Calculated properties

PBE0 predicts that HgMg4Se2Te3 in R3m has a theoretical smallest direct gap of 2.216 eV.

In the lab, Cu3N (cubic anti-ReO3, Pm-3m) shows a smallest direct gap of 1.68 eV (film, 300 K, FTIR transmission and reflection). LC-ωPBE gives cubic Cu3N ((110) plane strained biaxially by -1.6%) a theoretical smallest direct gap of 5.425 eV.

evGW@r²SCAN predicts that Pb2SnHf3O9 in Cmmm has a theoretical smallest direct gap of 2.852 eV and a median optical transition energy of 6.645 eV.

HSE06@PBE predicts that Ba2LaO6Ta in #148 (under 6 GPa) has a theoretical smallest direct gap of 5.702 eV.

r²SCAN50 predicts that NaPb2S4Y in #10 has a theoretical smallest direct gap of 4.071 eV.

LDA predicts that IrLiSiTi in #216 has a theoretical smallest direct gap of 1.694 eV.

r²SCAN+D3(BJ) predicts that CO2 in Pa-3 (+1.5% uniaxial strain along [110]) has a theoretical smallest direct gap of 7.473 eV.

HSE06 predicts that F6GePd in #166 has a theoretical smallest direct gap of 3.269 eV.